First-principles data

Task: estimate the rVV10 result for PdPbBi (space group I4mm).
Answer: calculated band-gap energy 0.0 eV

Q: What does DFT-PBE give for fluorite-type nickel disilicide ((110) plane strained biaxially by +3%)?
A: The calculated band-gap energy is 0.0 eV.

Task: estimate the vdW-DF result for Fe2OS (space group R-3m) (remark: not the ground state).
Answer: calculated band-gap energy 0.0 eV

Q: What does HSE06@PBE give for Li12TeMoN8 (space group P-4m2)?
A: The calculated band-gap energy is 3.9 eV.

Task: estimate the DFT-r2SCAN result for Al4N2PAs (space group I-42m).
Answer: calculated band-gap energy 0.0 eV

Task: estimate the LAK result for CuAl2-type Zr2Rh ((001) plane strained biaxially by -1.5%).
Answer: calculated band-gap energy 0.0 eV
In the lab, unstrained Zr2Rh (I4/mcm) shows a band gap of 0 eV (a metal, no gap).

Q: What does HSE06@PBE give for sodium metaniobate (space group R3m) ((11-20) plane strained biaxially by +2.4%)?
A: The calculated band-gap energy is 4.3 eV.
In the lab, unstrained NaNbO3 (Pbcm) shows a band gap of 3.26 eV.

Task: estimate the PBE0@PBE result for cristobalite-like boron arsenate (+3% [110] uniaxial strain, lateral dimensions fixed).
Answer: calculated band-gap energy 7.0 eV

Task: estimate the r²SCAN+D3(BJ) result for ruthenium tetraoxide (space group C2/c) ((100) plane strained biaxially by +0.75%).
Answer: calculated band-gap energy 2.6 eV

Q: What does LAK give for Y3InN4 (space group R-3m) (-2.4% [0001] uniaxial strain, lateral dimensions fixed)?
A: The calculated band-gap energy is 1.5 eV.

Task: estimate the DFT-PBEsol result for MgZn2 (space group C2/c).
Answer: calculated band-gap energy 0.0 eV
As measured, MgZn2 (phase not stated) has a band gap of 0 eV (metallic, no gap).

Q: What does DFT-PBEsol give for Pb2NbTiO6 (space group P4/mmm) (ε_biax = +3.6% in the (110) plane, all other strains zero)?
A: The calculated band-gap energy is 0.0 eV.

Task: estimate the DFT-r2SCAN result for olivine lithium ferrophosphate (remark: not the ground state).
Answer: calculated band-gap energy 1.1 eV

Task: estimate the r²SCAN+D3(BJ) result for Hf2ZrS3Se3 (space group P3m1) ((0001) plane strained biaxially by +1.5%).
Answer: calculated band-gap energy 0.7 eV

Q: What does DFT (LDA) give for ordered In0.5Ga0.5P0.5As0.5 (space group P-4m2) ((001) plane strained biaxially by +0.75%)?
A: The calculated band-gap energy is 0.3 eV.

Task: estimate the DFT-PBE result for zirconium(IV) telluride (space group Cmce).
Answer: calculated band-gap energy 0.0 eV

Task: estimate the HSE06@PBE result for GeSiO4 (space group C2) (+1.5% biaxial strain in the (001) plane).
Answer: calculated band-gap energy 5.7 eV

Q: What does HSE06@PBE give for ordered MoS0.5SeTe0.5 (space group P3m1)?
A: The calculated band-gap energy is 0.8 eV.

Task: estimate the DFT-HSE06 result for Si3C5 (space group P-43m).
Answer: calculated band-gap energy 2.3 eV

Q: What does DFT-HSE06 give for SnO2 (space group P3221)?
A: The calculated band-gap energy is 3.4 eV.
Experiment gives SnO2 (rutile, P42/mnm) a band gap of 3.5 eV.

Task: estimate the GFN1-xTB (tight binding) result for ordered Si0.25Ge0.75C (space group P-43m) (ε_[001] = -1%, uniaxial).
Answer: calculated band-gap energy 2.9 eV

Task: estimate the HSEsol result for ordered SrZr0.5Ti0.5O3 (space group P4/mmm).
Answer: calculated band-gap energy 3.3 eV

Q: What does DFT-r2SCAN give for zirconium disulphide (space group Pca2_1) (ε_[100] = +0.75%, uniaxial)?
A: The calculated band-gap energy is 1.2 eV.
When unstrained ZrS2 (phase not stated) is measured, the band gap is 1.7 eV (bulk).

Task: estimate the DFT-PBEsol result for ordered InP0.2As0.8 (space group I-4m2) (ε_[110] = -1.5%, uniaxial).
Answer: calculated band-gap energy 0.0 eV

Q: What does DFT (LDA) give for Fe2Co5 (space group I4/mmm) (-1% biaxial strain in the (001) plane) (remark: doubtful)?
A: The calculated band-gap energy is 0.0 eV.

Task: estimate the BLYP result for Ti6BSnSi (space group P-6).
Answer: calculated band-gap energy 0.0 eV

Q: What does r²SCAN+SOC give for LaHg2 (space group P6/mmm) (-3% biaxial strain in the (0001) plane)?
A: The calculated band-gap energy is 0.0 eV.

Task: estimate the DFT-PBEsol result for KLaCr2O6 (space group P4/mmm) (pressurized to 2 GPa).
Answer: calculated band-gap energy 0.0 eV

Q: What does LDA (VWN) give for NbW3S8 (space group P-6m2)?
A: The calculated band-gap energy is 0.0 eV.

Q: What does DFT-PBE give for YLuGa2O6 (space group I-42m) (pressurized to 10 GPa)?
A: The calculated band-gap energy is 3.6 eV.

Q: What does GW (G0W0@PBE) give for wurtzite LiBr (space group P63mc)?
A: The calculated band-gap energy is 7.5 eV.
As measured, LiBr (Fm-3m) has a band gap of 7.6 eV.

Task: estimate the DFT-PBEsol result for YSc2InN4 (space group Pmm2).
Answer: calculated band-gap energy 0.7 eV